DFT results

When gamma′-TiCo3 is calculated with DFT (r2SCAN) (remark: doubtful), the mean atomic volume is 11.5 Å³ per atom. In experiments on it, the volume is 11.38 Å³/atom (diffraction).
We ran LAK on K6OTe2 in Fm-3m and found that its mean atomic volume is 34.0 Å³ per atom.